First-principles data

When Au2Nb [P6/mmm] is calculated with HSE06, the DOS near EF (about ±0.2 eV) is 0.220 states/eV per atom and the mean magnitude of the group velocity on the Fermi surface is 7.538 10⁵ m/s.
When Al4In2P3Sb3 [P3m1] is calculated with PBEsol, the incompressibility is 58 GPa.
When Nb4WCr [P4/mmm] is calculated with HSE06, the atomic volume is 16.4 Å3/atom.
When SnGa2MgAs4 [I-42m] is calculated with r2SCAN, the theoretical density is 4.812 g/cm3, the nearest-neighbor distance averaged over all atoms is 2.509 angstrom, the cell length a is 5.842 angstrom, the length of lattice vector c is 11.77 angstrom and the ⟨dNN⟩ (Mg site, 4-fold coordination) is 2.576 angstrom.
When Sr3PbSe4 [P4/mmm] is calculated with HSE06, the computed direct band gap is 1.773 eV.
When AuPSeS [P1] is calculated with r2SCAN+D3(BJ), the mean Se NN distance is 2.196 angstrom.
We ran PET-OMat-S (machine-learned potential) on TiVSiC3 [P3m1] (at 3 GPa) (remark: without LO-TO splitting) and found that its highest phonon wavenumber at q = 0 (without LO–TO splitting) is 780 1/cm.
We ran DSH on SiSH2 [Cm] and found that its computed direct band gap is 3.824 eV.
When Ni2Mo [Fd-3m] is calculated with EAM (force field), the G_Hill is 68.69 GPa, the polycrystalline Young's modulus (Hill) is 179.8 GPa, the elastic stiffness c11 is 231.3 GPa, the elastic stiffness c12 is 119.6 GPa, the elastic stiffness c44 is 78.90 GPa and the Hill-averaged Poisson ratio is 0.309.
We ran HSE06 on Sc3Se2S2 [C2/m] (+1% biaxial strain in the (001) plane) and found that its atomic volume is 21.4 Å3/atom.
We ran PBEsol on Al4GaP4As [R3m] and found that its hole effective mass (harmonic mean over directions) is 0.329 m_0, its G_Hill is 45.48 GPa, its polycrystalline Young's modulus (Hill) is 115.4 GPa, its elastic stiffness c11 is 152.6 GPa and its elastic stiffness c12 is 53.02 GPa.
When KCsO [R3m] is calculated with PBEsol, the elastic stiffness c44 is 1.43 GPa and the Hill-averaged Poisson ratio is 0.243.
We ran HSE12 on AlMoPt6 [P4/mmm] and found that its DOS near EF (about ±0.2 eV) is 0.452 states/eV per atom.
We ran r2SCAN+D3(BJ) on BeS [P-3m1] (-2% biaxial strain in the (0001) plane) (remark: without LO-TO splitting) and found that its highest phonon wavenumber at q = 0 (without LO–TO splitting) is 642 1/cm.
We ran rev-vdW-DF2 on rock-salt CaO [Fm-3m] (-0.8% uniaxial strain along [110]) and found that its atomic volume is 13.9 Å3/atom. Experimentally, unstrained CaO (Fm-3m) has a volume of 13.92 Å³/atom (298 K, diffraction).
When Pd3Nb2 [Immm] is calculated with MACE-MPA-0 (machine-learned potential), the incompressibility is 179 GPa.
When Mo2ZrO8 [C2/m] (+2.25% shear strain between [100] and [010]) is calculated with DD-r2SCANH, the computed band gap is 5.36 eV.
When CsZnTlF4 [I4mm] is calculated with HSE06, the computed band gap is 5.46 eV.
We ran PBEsol on cubic CeO2 (+1% biaxial strain in the (111) plane) and found that its lowest q = 0 optical phonon frequency ν_opt (minus sign if imaginary) is 268.9 1/cm, its lattice thermal conductivity (κxx + κyy + κzz)/3 at 300 K is 13.72 W m-1 K-1, its 300 K lattice thermal conductivity (LTC) transverse to the c axis is 13.29 W m-1 K-1, its κL along the c axis at 300 K is 14.57 W m-1 K-1 and its average κL at 300 K (isotopically pure) is 13.74 W m-1 K-1. Measurements on unstrained CeO2 (Fm-3m) find a thermal conductivity of 11.7 W/(m K) (320 K, sample density 6.20 g/cm3), a thermal conductivity of 11.5 W/(m K) (ceramic, 311 K, not fully dense, bulk density 6.20 g/cm3, high vacuum apparatus) and a thermal conductivity of 12.1 W/(m K) (ceramic, 99+% pure, density 7.0 g/cm3).
We ran PBEsol on CsSnH2Br [Cm] and found that its lowest q = 0 optical phonon frequency ν_opt (minus sign if imaginary) is 40.80 1/cm, its ⟨ε∞⟩ is 4.165 and its polarization-averaged long-wavelength refractive index is 2.041.
We ran OFR2 on MgHf3N4 [Pm-3m] and found that its DOS near EF (about ±0.2 eV) is 0.152 states/eV per atom.
We ran PBEsol+SOC on ordered ScSe0.75S0.25 [Pm-3m] (remark: doubtful: it includes the strain energy of another functional's geometry) and found that its formation enthalpy is -1.72 eV atom⁻¹.
We ran AM05 on CdBaLi2Sb2 [C2/m] (remark: doubtful: this method may have relaxed the cell to another structure than the given one) and found that its atomic volume is 25.7 Å3/atom.
When InTi2ZrB [P4/mmm] is calculated with r2SCAN, the DOS near EF (about ±0.2 eV) is 0.659 states/eV per atom, the polarization-averaged intraband plasma energy is 3.157 eV, the Drude ħω_p (ab-plane component) is 3.091 eV, the c-axis Drude plasma frequency is 3.285 eV, the (ρλ)_avg over directions is 15.76 10⁻¹⁶ Ω m² and the ab-plane ρ × λ is 15.87 10⁻¹⁶ Ω m².